DFT results

Within r2SCAN, Rh4Si5 (P21/m) is found to have an incompressibility of 197 GPa.

NbP (niobium phosphide) (P-6m2, #187) was studied in r2SCAN, where its incompressibility equals 192 GPa. In the lab, NbP (I41md) shows a bulk modulus of 207 GPa (synchrotron XRD in a diamond anvil cell).

Within r2SCAN, hafnium nickel tin half-Heusler is found to have an incompressibility of 138 GPa.

Within r2SCAN, AgBO4Zn2 (P21/c, #14) is found to have an incompressibility of 89 GPa.

BaO2Sn (P21/c, #14) was studied in r2SCAN+rVV10, where its incompressibility equals 58 GPa.

Na2O3Re (P21/m, #11) was studied in r2SCAN+rVV10, where its incompressibility equals 127 GPa.

Sr2Ca2As2O (I4/mmm) was studied in r2SCAN+rVV10, where its incompressibility equals 59 GPa.

Within r2SCAN, ErZn12 (I4/mmm) is found to have an incompressibility of 97 GPa.

MgAl2SiN4 (I-42m) was studied in r2SCAN+rVV10, where its incompressibility equals 204 GPa.

Pd3Te2 (Cmcm) was studied in PBEsol, where its incompressibility equals 128 GPa.

Within r2SCAN, SrCeN2 (R-3m) is found to have an incompressibility of 124 GPa.

Within r2SCAN+rVV10, HgZn2Te3 (Cc) is found to have an incompressibility of 49 GPa.

Within r2SCAN, Mn5Ni8Sn3 (R-3m) is found to have an incompressibility of 150 GPa.

ThSi2 (I41/amd) was studied in PBEsol, where its incompressibility equals 116 GPa.

rock-salt CrN (Fm-3m) was studied in r2SCAN, where its incompressibility equals 268 GPa. When it is measured, the bulk modulus is 257 GPa (powder, 300 K, synchrotron X-ray diffraction in a large-volume press).

BaCu (P63/mmc, #194) was studied in r2SCAN+rVV10, where its incompressibility equals 19 GPa.